First-principles data

PET-OMat-S (machine-learned potential) run on tetragonal Li₄MgBi₃ [I4/mmm, no. 139] finished: polycrystalline shear modulus in the Voigt-Reuss-Hill approximation = 16.22 GPa, E_VRH = 41.93 GPa, highest phonon frequency at q = 0 for the cell used in the calculation = 259.1 cm-1, Poisson's ratio (Voigt–Reuss–Hill average) = 0.292, speed of sound (longitudinal, polycrystalline) = 3.008 km s⁻¹, transverse sound velocity v_t of the polycrystalline aggregate = 1.629 km s⁻¹
PET-OMAD-S (machine-learned potential) run on orthorhombic ordered In₀.₂Ga₀.₄Al₀.₄P [Imm2, no. 44] finished: polycrystalline shear modulus in the Voigt-Reuss-Hill approximation = 39.28 GPa, E_VRH = 100.7 GPa, Poisson's ratio (Voigt–Reuss–Hill average) = 0.282, Vickers hardness (empirical model) = 5.931 GPa, speed of sound (longitudinal, polycrystalline) = 5.974 km s⁻¹, transverse sound velocity v_t of the polycrystalline aggregate = 3.294 km s⁻¹
r²SCAN run on ferroelectric LiTaO3 [R3c] finished: polycrystalline shear modulus in the Voigt-Reuss-Hill approximation = 93.16 GPa, E_VRH = 226.9 GPa, elastic stiffness constant C11 = 242.0 GPa, elastic stiffness constant C12 = 53.35 GPa, elastic stiffness constant C13 = 84.99 GPa, elastic stiffness constant C33 = 285.4 GPa; vs lab value: shear modulus 92.02 GPa (trigonal, 298 K, Hill average of single-crystal elastic constants), Young's modulus 200 GPa (approximate value), C11 233 GPa (298 K), C12 47 GPa (single crystal, 298 K), C13 80 GPa (trigonal, single crystal, 293 K, ultrasonic), C33 271 GPa (single crystal, 298 K, constant electric field)
Stillinger-Weber (force field) run on Zn2SeTe [Pmn21] finished: polycrystalline shear modulus in the Voigt-Reuss-Hill approximation = 32.13 GPa, E_VRH = 84.52 GPa
MACE-MPA-0 (machine-learned potential) run on monoclinic Li₃AlGa₂O₆ [C2/m, no. 12] finished: polycrystalline shear modulus in the Voigt-Reuss-Hill approximation = 87.63 GPa, E_VRH = 217.0 GPa, highest phonon frequency at q = 0 for the cell used in the calculation = 590.8 cm-1, ΔH_mix relative to LiAlO₂ (R3̄m) and LiGaO₂ (R3̄m) = 2.359 meV atom⁻¹
PET-OMAD-S (machine-learned potential) run on orthorhombic MoO₃ [Cmcm, no. 63] finished: polycrystalline shear modulus in the Voigt-Reuss-Hill approximation = 48.12 GPa, E_VRH = 125.9 GPa, Poisson's ratio (Voigt–Reuss–Hill average) = 0.308, speed of sound (longitudinal, polycrystalline) = 6.404 km s⁻¹, transverse sound velocity v_t of the polycrystalline aggregate = 3.370 km s⁻¹, θ_D from the mean sound velocity = 464.4 K; vs lab value: MoO3 (Pnma): Debye temperature 340 K (calorimetric, specific heat)
MACE-MPA-0 (machine-learned potential) run on monoclinic Co₄Mn₃WP₄ [Pm, no. 6] finished: polycrystalline shear modulus in the Voigt-Reuss-Hill approximation = 100.6 GPa, E_VRH = 244.1 GPa, highest phonon frequency at q = 0 for the cell used in the calculation = 413.2 cm-1, ΔH_mix relative to CoWP (Pnma) and CoMnP (Pnma) = 8.630 meV atom⁻¹
PET-MAD-S 1.6+D3(BJ) (machine-learned potential) run on monoclinic ordered Sb₂S₁.₅Se₁.₅ [Pm, no. 6] finished: polycrystalline shear modulus in the Voigt-Reuss-Hill approximation = 13.33 GPa, E_VRH = 33.27 GPa, Poisson's ratio (Voigt–Reuss–Hill average) = 0.248
MEAM (force field) run on Fe3Co2Ni [Cmmm] (remark: doubtful: it relaxed to a cell whose proportions differ from the given one's by over 8%) finished: polycrystalline shear modulus in the Voigt-Reuss-Hill approximation = 63.92 GPa, E_VRH = 173.6 GPa, Poisson's ratio (Voigt–Reuss–Hill average) = 0.358, speed of sound (longitudinal, polycrystalline) = 5.941 km s⁻¹, transverse sound velocity v_t of the polycrystalline aggregate = 2.792 km s⁻¹, θ_D from the mean sound velocity = 413.2 K
revPBE run on tetragonal CuPt [P4/mmm, no. 123] finished: polycrystalline shear modulus in the Voigt-Reuss-Hill approximation = 55.91 GPa, E_VRH = 151.8 GPa, Poisson's ratio (Voigt–Reuss–Hill average) = 0.358, speed of sound (longitudinal, polycrystalline) = 4.078 km s⁻¹, transverse sound velocity v_t of the polycrystalline aggregate = 1.919 km s⁻¹, θ_D from the mean sound velocity = 265.9 K; vs lab value: CuPt (R-3m): Debye temperature 313.6 K (calorimetric, specific heat below 30 K)
MACE-MPA-0 (machine-learned potential) run on BaLaFe2O6 [Fm-3m] finished: polycrystalline shear modulus in the Voigt-Reuss-Hill approximation = 85.17 GPa, E_VRH = 218.8 GPa, Poisson's ratio (Voigt–Reuss–Hill average) = 0.285, speed of sound (longitudinal, polycrystalline) = 6.650 km s⁻¹, transverse sound velocity v_t of the polycrystalline aggregate = 3.649 km s⁻¹, θ_D from the mean sound velocity = 521.0 K
PET-OMat-S (machine-learned potential) run on Ti2NbVO8 [P1] finished: polycrystalline shear modulus in the Voigt-Reuss-Hill approximation = 82.17 GPa, E_VRH = 210.4 GPa, highest phonon frequency at q = 0 for the cell used in the calculation = 779.8 cm-1, ΔH_mix relative to TiVO₄ (Pc) and TiNbO₄ (Pc) = -77.87 meV atom⁻¹, Poisson's ratio (Voigt–Reuss–Hill average) = 0.280, speed of sound (longitudinal, polycrystalline) = 7.725 km s⁻¹